DFT results

Mo3Fe3CH2 (space group Fd-3m, no. 227) | DFT (r2SCAN) | bulk modulus B 229 GPa
Be5SiB2C (space group I-4m2, no. 119) | DFT (r2SCAN) | bulk modulus B 175 GPa
LiSc2O3 (space group Cmmm, no. 65) | DFT (r2SCAN) | bulk modulus B 175 GPa
Mn2Ir (space group Cmcm, no. 63) | DFT (r2SCAN) | bulk modulus B 157 GPa
Co2TiIn (space group Fm-3m, no. 225) | DFT (r2SCAN) | bulk modulus B 149 GPa
VCo8Al7 (space group Pm-3m, no. 221) | DFT (r2SCAN) | bulk modulus B 182 GPa
HfNbMn3Ge (space group P63mc) | DFT (r2SCAN) | bulk modulus B 113 GPa
ScAlO3 perovskite (space group Pnma) | DFT (r2SCAN) | bulk modulus B 229 GPa; vs measured: bulk modulus 218 GPa (GdFeO3-type perovskite, isothermal, from high-pressure compression)
TaCoB (space group P-62m, no. 189), ISPIN = 1 | DFT (r2SCAN) | bulk modulus B 302 GPa
MgPtTe (space group F-43m, no. 216) | r2SCAN+rVV10 | bulk modulus B 102 GPa
Ca2GaNbN4 (space group I-4, no. 82) | DFT (r2SCAN) | bulk modulus B 97 GPa
Fe3Ni24AlSi4 (space group Pm-3m, no. 221) | DFT (r2SCAN) | bulk modulus B 222 GPa
NaHg4SbTe3 (space group P-43m, no. 215) | DFT (r2SCAN) | bulk modulus B 37 GPa
Cu9CoO5 (space group P2/c, no. 13) | r2SCAN+rVV10 | bulk modulus B 125 GPa
TlH3Br4 (space group R-3c, no. 167) | r2SCAN+rVV10 | bulk modulus B 15 GPa
Nb3Fe3H (space group Fd-3m, no. 227) | DFT (r2SCAN) | bulk modulus B 168 GPa
MgNiO3 (space group R-3, no. 148) | DFT (r2SCAN) | bulk modulus B 187 GPa
BiSnTe3 (space group R-3) | r2SCAN+rVV10 | bulk modulus B 24 GPa
Ta2Nb6Ge (space group R-3) | DFT (r2SCAN) | bulk modulus B 178 GPa
Zn9Fe3N8 (space group P-1, no. 2) | DFT (r2SCAN) | bulk modulus B 148 GPa
HfTiMnC (space group I4mm) | DFT (r2SCAN) | bulk modulus B 139 GPa
c-Hf3N4 | DFT (r2SCAN) | bulk modulus B 216 GPa; vs measured: bulk modulus 227 GPa (powder, compression measurements)
Mo5O14Cl2 (space group Cm, no. 8) | DFT (r2SCAN) | bulk modulus B 26 GPa
Hf6Nb2Mn11 (space group P-6m2) | DFT (r2SCAN) | bulk modulus B 93 GPa